Simulation summary

ordered Mg0.25Cd0.75S0.5Se0.5 (#160), (0001) plane strained biaxially by +3%
functional: PET-MAD-S 1.6 (machine-learned potential)
V/N: 22 Å³/atom

Ge5Si4C (Imm2)
functional: GFN1-xTB (tight binding)
theoretical bandgap energy: 0.0 eV

C36H22Br3N10 (P-1), at 0.5 GPa
functional: r2SCAN+D3(BJ)
cell parameter along the b axis: 7.545 Å
lattice parameter c: 17.12 Å
mass per unit volume: 1.725 g/cm^3
nearest-neighbor distance averaged over all atoms: 1.196 Å
min. N–1NN distance: 1.159 Å
distance from N to its farthest first-shell neighbor: 1.469 Å
lab value: C36H22Br3N10 (P-1): b = 7.747 Å (single crystal, 293 K, single-crystal X-ray diffraction, on the paper's own axes)

La4FeCuCo2Ge8 (#8), at 7.5 GPa
functional: SevenNet-0 (machine-learned potential)
V/N: 18 Å³/atom

Au4Ni2Li3 (#12)
functional: PET-OMat-S (machine-learned potential)
Voigt–Reuss–Hill shear modulus: 31.93 GPa
isotropic Young's modulus in the Voigt–Reuss–Hill (VRH) scheme: 85.85 GPa
Poisson's ratio (Voigt–Reuss–Hill average): 0.344
longitudinal acoustic velocity (polycrystalline average): 3.395 km s⁻¹
polycrystalline shear wave velocity: 1.655 km s⁻¹
θD from elastic constants: 226.2 K

Hf2Sn2S5Se3 (Pm)
functional: r2SCAN+D3(BJ)
theoretical lowest direct band-gap energy E_dir: 0.779 eV

MgMnSe2 (P-4m2), +2% biaxial strain in the (001) plane, other dimensions held
functional: DFT-LDA
remark: doubtful
electron effective mass m*: 2.29 mₑ

Pt6AgAu (#123), (001) plane strained biaxially by -3%
functional: WC
electronic DOS in a window of about ±0.2 eV centered on the Fermi energy: 0.984 states/eV per atom

indium monoselenide, 2D form
functional: vdW-DF-C09
electron affinity: 4.3 eV

Y3In3Se2S4 (#1)
functional: HSE06 hybrid DFT
theoretical lowest direct band-gap energy E_dir: 1.555 eV

Bi2Te3 (R-3c)
functional: r2SCAN+rVV10
theoretical lowest direct band-gap energy E_dir: 0.848 eV
lab value: Bi2Te3 (R-3m): smallest direct gap 0.18 eV

ordered Na2Li2Hf0.5Zr0.5O4 (#2)
functional: HSE06 hybrid DFT
theoretical bandgap energy: 5.0 eV

CuSiBiS (#160)
functional: r2SCAN meta-GGA
formation enthalpy: -0.1 eV per atom

MnNi6Zn (#123)
functional: PBEsol+DMFT
largest paramagnetic-state d-shell local moment at long times: 3.245 Bohr magnetons
maximum short-time (τ = 0) d-shell moment: 3.478 Bohr magnetons

mercury chromite (#141), (100) biaxial strain, ε∥ = -3%, ε⊥ = 0
functional: r2SCAN meta-GGA
theoretical lowest direct band-gap energy E_dir: 1.468 eV

Tl2InBr4Cl (#107), at the lattice parameters of Cs2InBr4Cl
functional: HSE06 hybrid DFT
theoretical lowest direct band-gap energy E_dir: 4.175 eV

HgMg2S2Se (#156)
functional: DFT (PBEsol)
remark: without LO-TO splitting
maximum zone-center phonon frequency (no LO-TO splitting): 332 cm⁻¹

Ca2AgBiS4 (#10)
functional: sX-LDA
theoretical lowest direct band-gap energy E_dir: 1.902 eV

FeCo4Mn (#191)
functional: HSE06 hybrid DFT
electronic DOS in a window of about ±0.2 eV centered on the Fermi energy: 0.490 states/eV per atom
spin polarization near the Fermi level: -57.55 %
max. atomic spin moment ms: 3.781 Bohr magnetons

ordered La4PTe2Se0.5S0.5 (#12)
functional: PET-OMat-S (machine-learned potential)
formation enthalpy: -1.8 eV per atom

Na3NbO8 (#121)
functional: r2SCAN meta-GGA
mass per unit volume: 3.286 g/cm^3
nearest-neighbor distance averaged over all atoms: 1.749 Å
a-axis length: 6.165 Å
avg. 1NN shell distance (Na site): 2.684 Å

Bi4Se3Te3 (R-3m)
functional: rev-vdW-DF2
V/N: 32 Å³/atom

AgZn2GaS4 (#40)
functional: HSE06 hybrid DFT
theoretical bandgap energy: 1.5 eV

Ta5Mn4Ni (#123), (001) plane strained biaxially by +1%
functional: r2SCAN+SOC
electronic DOS in a window of about ±0.2 eV centered on the Fermi energy: 0.590 states/eV per atom